First-principles data

| Crystal | Space group | System | Theory | Remark | Result | experiment |
|---|---|---|---|---|---|---|
| B11 TiAg | P4/nmm | +1.5% uniaxial strain along [100] | EAM (force field) | - | mean atomic volume 17.8 Å³/atom | unstrained TiAg (P4/mmm): volume 17.17 Å³/atom (diffraction) |
| BiOF | Pbcm | - | LDA | - | enthalpy of formation -1.87 eV per atom | - |
| BaMnSbBi | I4/mmm, #139 | - | GGA-PBE | - | modulus of rigidity (Hill average) 23.25 GPa; Young's modulus (Voigt–Reuss–Hill average) 57.43 GPa; maximum atom-resolved spin moment 3.832 Bohr magnetons; Poisson's ratio νH in the Hill approximation 0.235; polycrystalline longitudinal sound velocity 3.130 km s⁻¹; aggregate shear-wave velocity VS 1.842 km s⁻¹ | - |
| PdFe3 | Cmmm, #65 | - | GGA-PBEsol | - | ρ_calc 9.194 g/cm³; mean nearest-neighbour (NN) spacing 2.588 Å; lattice parameter along the a axis 5.179 Å; b-axis length 7.383 Å; unit-cell parameter c 2.588 Å; average distance from the Fe site to its 12 nearest neighbors 2.596 Å | - |
| InGaSe2 | R3m | -2.4% biaxial strain in the (0001) plane, other dimensions held | PBEsol+D3(BJ) | - | computed band-gap energy 0.72 eV | - |
| Rb2KAlF6 | Fm-3m, #225 | - | GGA-PBEsol | doubtful | reciprocal of the direction-averaged inverse hole effective mass 6.301 m_e | - |
| NbW3AlN5 | P3m1, #156 | - | GGA-PBE | - | ρ_calc 12.06 g/cm³; mean nearest-neighbour (NN) spacing 2.168 Å; lattice parameter along the a axis 2.880 Å; unit-cell parameter c 14.21 Å; average distance from the Al site to its 6 nearest neighbors 2.132 Å | - |
| Ta4Ti2N3 | C2/m, #12 | - | GGA-PBEsol | - | mean atomic volume 12.7 Å³/atom | - |